Computed values

Ti2VCN2 in I4mm / PET-OMAD-S (machine-learned potential) / Hill shear modulus 166.3 GPa / isotropic Young's modulus in the Voigt–Reuss–Hill (VRH) scheme 414.0 GPa / elastic stiffness c11 490.2 GPa / elastic stiffness c12 200.0 GPa / elastic stiffness c13 130.2 GPa / elastic stiffness c33 530.2 GPa
face-centered cubic strontium / DFT (PBEsol) / calculated density 2.807 g cm⁻³ / avg. NN distance r_NN 4.185 Å / unit cell dimension a 5.918 Å / average Sr-site bond length (12 nearest neighbors) 4.185 Å; vs experiment: density 2.6 g/cm³ (α (fcc)), a = 6.084 Å (ccp, 298 K)
Ti2CGa MAX phase in P6_3/mmc / DFT (PBE) / heat of formation -0.80 eV/atom
Mo2CoNi in Pmmm / DFT (PBEsol) / bulk modulus B_0 273 GPa
otavite (cadmium carbonate) in R-3c / mBJ / calculated bandgap energy 5.49 eV
Cu3Au-type Pt3In / DFT (PBEsol) / heat of formation -0.37 eV/atom
AgAl3 in I4/mmm / DFT (PBE) / density of electronic states g(E) within roughly 0.2 eV on either side of the Fermi level 0.339 states/eV per atom / average electron speed at the Fermi level 12.78 10⁵ m/s
zinc-blende aluminum phosphide in F-43m, +3.6% shear strain between [110] and [001] / PBEsol on HSE06 bands with spin–orbit coupling / direction-averaged μ_e at 300 K 485.7 cm² V⁻¹ s⁻¹ / 300 K hole mobility μ_p, avg. over crystal directions 217.3 cm² V⁻¹ s⁻¹; vs experiment: unstrained AlP (zincblende, F-43m): electron mobility 80 cm²/(V s) (300 K, high purity)
CaPb3 in Pm-3m / PET-OMAD-S (machine-learned potential) / atomic volume 28.7 Å^3/atom; vs experiment: volume 29.25 Å³/atom (diffraction)
Hf2ZrC2N in P-3m1 / DFT (PBEsol) / heat of formation -1.37 eV/atom
LaCu2 in P6/mmm, at 10 GPa / DFT (PBEsol) (remark: without LO-TO splitting) / highest Γ-point phonon frequency 219 cm^-1
delafossite silver indium oxide, +4.5% biaxial strain in the (0001) plane / DFT (PBEsol) / (0001) out-of-plane strain -2.523 %